Calculated properties

- Fe2 La1 P2 [I4/mmm, tetragonal]: GGA-PBEsol electronic DOS in a window of about ±0.2 eV centered on the Fermi energy 0.694 states/eV per atom, Hill shear modulus 84.97 GPa, Hill-averaged Young's modulus 210.7 GPa, single-crystal elastic constant C11 303.2 GPa, single-crystal elastic constant C12 92.39 GPa, single-crystal elastic constant C13 98.31 GPa
- indium [I4/mmm, tetragonal], uniaxial strain ∥ [100]: -2.4%: LDA electronic DOS in a window of about ±0.2 eV centered on the Fermi energy 0.423 states/eV per atom, Fermi velocity averaged over the Fermi surface 15.50 10⁵ m/s, intraband plasma frequency ωp (isotropic average) 11.05 eV, product of resistivity and electron mean free path, averaged over directions 6.726 10⁻¹⁶ Ω m² [experiment: unstrained In (I4/mmm): plasma energy = 10.9 eV (unrestricted Drude plus two-Lorentz fit)]